AcCuSO$_6$ in P312 / HSE06 (remark: without LO-TO splitting) / maximum zone-center phonon frequency (no LO-TO splitting): 799 cm^-1
TiPtZnIn in F$\bar{4}$3m, lattice fixed to that of TiNiZnIn / BEEF-vdW (remark: without LO-TO splitting) / maximum zone-center phonon frequency (no LO-TO splitting): 217 cm^-1
SnSi$_3$ in P$\bar{4}$m2, at 2 gigapascals / PBEsol+SOC (remark: without LO-TO splitting) / maximum zone-center phonon frequency (no LO-TO splitting): 468 cm^-1
PdAuIn$_2$ in P4/mmm, at 5 gigapascals / r2SCAN (remark: without LO-TO splitting) / maximum zone-center phonon frequency (no LO-TO splitting): 164 cm^-1
Ag2ZnSnS4 in I-42m, +1.5% biaxial strain in the (001) plane, other dimensions held / PBEsol (remark: without LO-TO splitting) / maximum zone-center phonon frequency (no LO-TO splitting): 315 cm^-1
ZrSiGe$_2$O$_8$ in Immm, at 5 gigapascals / PET-OMat-S (machine-learned potential) (remark: without LO-TO splitting) / maximum zone-center phonon frequency (no LO-TO splitting): 863 cm^-1
CsRbK2I4 in P2/m / r2SCAN (remark: without LO-TO splitting) / maximum zone-center phonon frequency (no LO-TO splitting): 112 cm^-1
B19 TiPt in Pmma, +4.5% axial strain in the [001] direction / MEAM (force field) (remark: without LO-TO splitting) / maximum zone-center phonon frequency (no LO-TO splitting): 311 cm^-1
Ga$_4$P$_3$As in R$\bar{3}$m / HSE06 (remark: without LO-TO splitting) / maximum zone-center phonon frequency (no LO-TO splitting): 260 cm^-1
RbNaTeCl$_6$ in P312, -3.6% axial strain along [1$\bar{1}$00] at fixed cross-section / r2SCAN (remark: without LO-TO splitting) / maximum zone-center phonon frequency (no LO-TO splitting): 282 cm^-1
YAuTe$_2$ in R$\bar{3}$m / PET-OMat-S (machine-learned potential) (remark: without LO-TO splitting) / maximum zone-center phonon frequency (no LO-TO splitting): 199 cm^-1
1T-titanium(IV) sulfide in P$\bar{3}$m1, +2% axial strain in the [11$\bar{2}$0] direction / LDA (remark: without LO-TO splitting) / maximum zone-center phonon frequency (no LO-TO splitting): 384 cm^-1
SrAu$_2$InSn in Imm2 / HSE06 (remark: without LO-TO splitting) / maximum zone-center phonon frequency (no LO-TO splitting): 171 cm^-1
Ni$_3$In in Pm$\bar{3}$m, +2% axial strain along [110] at fixed cross-section / r2SCAN (remark: without LO-TO splitting) / maximum zone-center phonon frequency (no LO-TO splitting): 250 cm^-1
KMgAgTe$_2$ in I$\bar{4}$m2 / PBEsol (remark: without LO-TO splitting) / maximum zone-center phonon frequency (no LO-TO splitting): 258 cm^-1
shcherbinaite (vanadia), +4.5% axial strain along [010] at fixed cross-section / HSE06 (remark: doubtful: it relaxed to a cell whose proportions differ from the given one's by over 8%; without LO-TO splitting) / maximum zone-center phonon frequency (no LO-TO splitting): 1133 cm^-1; vs expt.: unstrained V2O5 (Pmmn): highest zone-centre phonon 992 cm⁻¹ (Raman spectroscopy)
Pb$_2$MnI$_6$ in P$\bar{3}$1m / LDA (remark: without LO-TO splitting) / maximum zone-center phonon frequency (no LO-TO splitting): 146 cm^-1
ZrNbMoPd in F$\bar{4}$3m / PBEsol (remark: without LO-TO splitting) / maximum zone-center phonon frequency (no LO-TO splitting): 209 cm^-1
PdAuAgCu in I-4m2 / r2SCAN (remark: without LO-TO splitting) / maximum zone-center phonon frequency (no LO-TO splitting): 199 cm^-1
Ga$_2$InN$_2$Sb in Cm / PET-OMat-S (machine-learned potential) (remark: without LO-TO splitting) / maximum zone-center phonon frequency (no LO-TO splitting): 524 cm^-1
TiIrRuSn in I$\bar{4}$m2 / SevenNet-0 (machine-learned potential) (remark: doubtful: it relaxed to a cell whose proportions differ from the given one's by over 8%; without LO-TO splitting) / maximum zone-center phonon frequency (no LO-TO splitting): 171 cm^-1
CdO in F-43m / r2SCAN (remark: without LO-TO splitting) / maximum zone-center phonon frequency (no LO-TO splitting): 343 cm^-1; vs expt.: CdO (rocksalt, Fm-3m): highest zone-centre phonon 262 cm⁻¹ (infrared measurements)
TiMoP$_2$ in P$\bar{3}$m1 / HISS (remark: without LO-TO splitting) / maximum zone-center phonon frequency (no LO-TO splitting): 438 cm^-1
TaWMoSi$_6$ in Fmm2 / PET-MAD-S 1.6 (machine-learned potential) (remark: without LO-TO splitting) / maximum zone-center phonon frequency (no LO-TO splitting): 412 cm^-1
SrCaCd$_2$Sn$_2$ in P3m1 / HSE06 (remark: without LO-TO splitting) / maximum zone-center phonon frequency (no LO-TO splitting): 179 cm^-1
ordered CdS<sub>0.25</sub>Se<sub>0.25</sub>Te<sub>0.5</sub> in R-3m, at 1.5 GPa / r2SCAN (remark: without LO-TO splitting) / maximum zone-center phonon frequency (no LO-TO splitting): 206 cm^-1
L21 MnFe$_2$Si, -1.5% axial strain in the [001] direction / PBEsol (remark: without LO-TO splitting) / maximum zone-center phonon frequency (no LO-TO splitting): 354 cm^-1
WC-type zirconium monosulfide, (10$\bar{1}$0) in-plane biaxial strain of +1% / r2SCAN (remark: without LO-TO splitting) / maximum zone-center phonon frequency (no LO-TO splitting): 316 cm^-1
cubic BaOsO$_3$, at 16 gigapascals / LDA (remark: without LO-TO splitting) / maximum zone-center phonon frequency (no LO-TO splitting): 723 cm^-1
TaPt in P4/mmm / EAM (force field) (remark: doubtful: it relaxed to a cell whose proportions differ from the given one's by over 8%; without LO-TO splitting) / maximum zone-center phonon frequency (no LO-TO splitting): 136 cm^-1
Co$_2$FeZn in P4/mmm / r2SCAN (remark: without LO-TO splitting) / maximum zone-center phonon frequency (no LO-TO splitting): 299 cm^-1
InGa$_3$As$_4$ in Pmm2, (010) in-plane biaxial strain of +0.5% / GFN1-xTB (tight binding) (remark: without LO-TO splitting) / maximum zone-center phonon frequency (no LO-TO splitting): 243 cm^-1